{"compound": "barium calcium lead chloride (BaCa₂PbCl₈)", "space_group": "P2/m, #10", "method": "r2SCAN+rVV10", "nearest neighbours (Ca–Cl) [Å]": 2.71, "nearest neighbours (Pb–Cl) [Å]": 2.86, "nearest neighbours (Ba–Cl) [Å]": 3.02}
{"compound": "Sc6SbP2S3", "space_group": "C2/m", "method": "r2SCAN meta-GGA", "reflectance (450 nm) [%]": 32, "reflectance (550 nm) [%]": 31, "reflectance (633 nm) [%]": 29, "reflectance (650 nm) [%]": 28}
{"compound": "tantalum vanadium boride (TaV₂B)", "space_group": "Cmcm, #63", "method": "r2SCAN meta-GGA", "mean Bader basin volume (Ta) [Å³]": 16.1, "mean Bader basin volume (V) [Å³]": 10.9, "mean Bader basin volume (B) [Å³]": 11.8}
{"compound": "La-Ag-Zn compound La₂Ag₄Zn₃", "space_group": "Fmmm, #69", "method": "r2SCAN meta-GGA", "remark": "elastically unstable", "density [g/cm³]": 8.15}
{"compound": "nickel iridium boride (Ni₂IrB)", "space_group": "Cmcm, #63", "method": "r2SCAN meta-GGA", "states at Fermi level with spin-orbit coupling [per eV per atom]": 0.87, "cohesive energy with spin-orbit coupling [eV/atom]": 5.61}
{"compound": "α-quartz SiO2", "space_group": "P3221", "method": "r2SCAN meta-GGA", "bulk over shear modulus": 0.86, "longitudinal sound speed [km/s]": 6.07, "transverse sound speed [km/s]": 4.10, "mean sound speed [km/s]": 4.47, "Debye temperature [K]": 572, "minimum lattice thermal conductivity [W/(m K)]": 1.5, "measured": "longitudinal speed of sound = 5900 m/s, or 5.9 km/s (quartz), transverse speed of sound = 4.09 km/s (295 K, Voigt-Reuss-Hill average of measured elastic constants), Debye temperature = 570 K (quartz, 298 K, from elastic constants, from room-temperature elastic constants); SiO2 (C2/c): mean speed of sound = 5.042 km/s (measured elastic constants)"}
{"compound": "lutetium bismuth oxide (LuBiO₄)", "space_group": "C2/c, #15", "method": "r2SCAN meta-GGA", "electrons per atom (filled shells, Bi 6p)": 1.1, "band centre from the valence band top (filled shells, Bi 6p) [eV]": -4.03, "electrons per atom (filled shells, O 2p)": 4.9, "band centre from the valence band top (filled shells, O 2p) [eV]": -2.13}
{"compound": "neodymium osmium oxide (Nd₂OsO₅)", "space_group": "I4/m, #87", "method": "r2SCAN meta-GGA", "remark": "4f levels left out", "calculated band gap [eV]": 0.8}
{"compound": "V-Ga compound V₅Ga₄", "space_group": "P6₃/mcm, #193", "method": "r2SCAN meta-GGA", "nearest neighbours (V–Ga) [Å]": 2.51, "nearest neighbours (V–V) [Å]": 2.58}
{"compound": "Sc-Fe-Ga compound ScFeGa", "space_group": "Amm2, #38", "method": "r2SCAN meta-GGA", "calculated band gap [eV]": 0.0}
{"compound": "In₂HfI₂Cl₄", "space_group": "C2/m, #12", "method": "r2SCAN+rVV10", "energy above hull [meV/atom]": 49, "cohesive energy [eV/atom]": 3.62, "density [g/cm³]": 4.51, "formation energy with spin-orbit coupling [eV/atom]": -1.378}
{"compound": "TaI₂Br₅", "space_group": "I4mm, #107", "method": "r2SCAN+rVV10", "states at Fermi level with spin-orbit coupling [per eV per atom]": 0.39}
{"compound": "VMo11", "space_group": "Immm", "method": "r2SCAN meta-GGA", "elastic constant (C44) [GPa]": 102, "elastic constant (C55) [GPa]": 165, "elastic constant (C66) [GPa]": 101}
{"compound": "Sr-Ca-Mg compound Sr₃Ca₂Mg₄", "space_group": "P-3m1, #164", "method": "r2SCAN meta-GGA", "states at the Fermi level [per eV per atom]": 0.91}
{"compound": "Sr₂GdCu₂RuO₈", "space_group": "P4/mmm, #123", "method": "r2SCAN meta-GGA", "net moment [μB/atom]": 0.0}
{"compound": "lithium bismuth plutonium sulfide (Li₃Bi₂PuS₆)", "space_group": "C2/m, #12", "method": "HSE06 hybrid DFT", "calculated band gap [eV]": 2.5}